Calculated properties

DFT-r2SCAN predicts that CdZnAsI in R3m (remark: doubtful: it includes the strain energy of another functional's geometry) has a formation energy of -0.4 eV atom⁻¹.
revPBE predicts that MgO in Fm-3m has a formation energy of -2.5 eV atom⁻¹. Measurements on MgO (Fm-3m) find a formation enthalpy of -601.7 kJ/mol, or -3.1181 eV/atom (298 K, coarse-crystalline).
DFT-HSE06 predicts that PdHfTe4 in P2/m has a calculated energy gap of 0.0 eV.
DFT-PBE gives IrCo2Al in P4/mmm an elastic tensor component C12 of 100.9 GPa, an elastic tensor component C13 of 196.0 GPa, an elastic tensor component C33 of 251.6 GPa, an elastic tensor component C44 of 175.5 GPa, a largest on-site spin moment of 1.107 Bohr magnetons and an isotropically averaged Drude plasma energy of 4.780 eV.
DFT-PBEsol predicts that Ga2La3Gd3O10 in Fmm2 has a D_calc of 7.527 g/cm³, a ⟨d_NN⟩ of 2.155 Å, a cell parameter a of 9.124 Å, a length of lattice vector b of 11.34 Å, a cell parameter along the c axis of 10.13 Å and a Gd-site bond length averaged over the 8 nearest neighbours of 2.452 Å.
PBE+D3 predicts that AlGa5P6 in P3m1 has a calculated E_g^dir of 1.670 eV.
DFT-PBE predicts that sulvanite-type NbCu3Se4 has an average volume per atom of 23 Å^3/atom.
WC predicts that a two-dimensional structure of TiSe2 has a work function Φ of 5.4 eV.
DFT-PBEsol gives NbVCN in P-6m2 a lowest Γ-point phonon frequency excluding acoustic modes (imaginary reported as negative) of 241.6 1/cm.
PET-MAD-S 1.6 (machine-learned potential) gives NbLa3O7 in Cmcm (-1.2% [100] uniaxial strain) an average volume per atom of 15 Å^3/atom. Measurements on unstrained NbLa3O7 (Cmcm) find a volume of 15.01 Å³/atom (diffraction).
DFT-PBEsol predicts that NbNa3S4 in P-43m (remark: doubtful) has a lowest Γ-point phonon frequency excluding acoustic modes (imaginary reported as negative) of -31.87 1/cm.
DFT-r2SCAN gives Ga5As3Sb2 in R3m an average volume per atom of 25 Å^3/atom.
HSE06@PBE predicts that LuYO3 in P3m1 (ε_biax = +3% in the (0001) plane, all other strains zero) has a calculated E_g^dir of 5.405 eV.
DFT-PBEsol predicts that AlIn2As3 in P3m1 has an average volume per atom of 26 Å^3/atom.
rigid-ion Morse (force field) predicts that ScAlO3 in R3c (+1.6% biaxial strain in the (0001) plane, other dimensions held) has a strain-induced change in total energy of 8.802 meV per atom and a mean in-plane stress σ_∥ (positive = tensile) of 8.445 GPa.
SevenNet-l3i5 (machine-learned potential) predicts that Sn2Si2SO7 in Cm has a G_Hill of 33.23 GPa, a Hill-averaged Young's modulus of 83.20 GPa, a ν_VRH of 0.252, a longitudinal wave speed c_L in a polycrystal of 4.752 km s⁻¹, a speed of sound (shear waves, polycrystal) of 2.736 km s⁻¹ and a Debye temperature from elastic wave velocities of 378.5 K.
LAK gives NbTiSi4 in Pmma (-3% (001) biaxial strain) a near-Fermi-level density of states (DOS, window half-width ≈ 0.4 eV) of 0.316 states/eV per atom.
MACE-MPA-0 (machine-learned potential) predicts that Cd4S3Te in P3m1 has a G_Hill of 13.58 GPa, a Hill-averaged Young's modulus of 36.92 GPa, an elastic tensor component C11 of 60.64 GPa, an elastic tensor component C12 of 36.58 GPa, an elastic tensor component C13 of 30.59 GPa and an elastic tensor component C33 of 76.79 GPa.
DFT-PBEsol gives ZrHfN2 in C2/m (+1.2% [100]/[010] shear strain) a ⟨d_NN⟩ of 2.244 Å, a smallest first-neighbour distance of zirconium of 2.260 Å and a largest Zr–ligand distance in the first coordination shell of 2.296 Å.
DFT-PBEsol predicts that thortveitite-type V2Zn2O7 (ε_biax = +3% in the (010) plane, all other strains zero) (remark: doubtful) has a m_h* (harmonic average over directions) of 1.410 m_e.
DFT-PBE predicts that Zn2Ni3Co9P7 in P-6 has an average volume per atom of 11 Å^3/atom.
DFT (LDA) gives Hg3Mg3BeS7 in R3m an electron effective mass of 0.13 m_e.
revTPSS gives Nb in Im-3m an average volume per atom of 18 Å^3/atom. Measurements on it find a volume of 18.07 Å³/atom (diffraction).
DFT-HSE06 gives AlPS4 in P-42c (+2.4% biaxial strain in the (001) plane, other dimensions held) a calculated E_g^dir of 3.994 eV.
DFT-HSE06 gives CdPbSeTe in R3m (+3% [11-20] uniaxial strain) a calculated E_g^dir of 1.316 eV.
Stillinger-Weber (force field) gives ZnCdTe2 in P-4m2 an average volume per atom of 31 Å^3/atom.
PET-OMAD-S+D3(BJ) (machine-learned potential) gives ZnCdCl4 in C2/m a G_Hill of 13.77 GPa and a Hill-averaged Young's modulus of 35.52 GPa.
PBEsol+SOC predicts that SiNb2N3 in P-3m1 (-3.6% (0001) biaxial strain) has a calculated energy gap of 0.0 eV.
WC predicts that Cu3VTi2 in P3m1 (under 8 GPa) has a calculated energy gap of 0.0 eV.
DFT-PBE gives Hf2NbMoN4 in P3m1 a calculated energy gap of 0.0 eV.
PET-OMAD-S (machine-learned potential) predicts that Cr6YGe6 in P6/mmm (-0.5% [0001] uniaxial strain) has a strain-induced change in total energy of 0.406 meV per atom and a uniaxial stress σ (positive in tension) of -1.794 GPa.
DFT-PBEsol predicts that W5Ge3 in I4/mcm has a D_calc of 15.73 g/cm³, a ⟨d_NN⟩ of 2.556 Å, a cell parameter a of 9.789 Å, a cell parameter along the c axis of 5.009 Å and an avg. 1NN shell distance (W site) of 2.771 Å. In experiments on W5Ge3 (I4/mcm), a = 6.25, c = 11.72 Å (Cr5B3 type, quenched from 77 kbar synthesis, X-ray powder diffraction).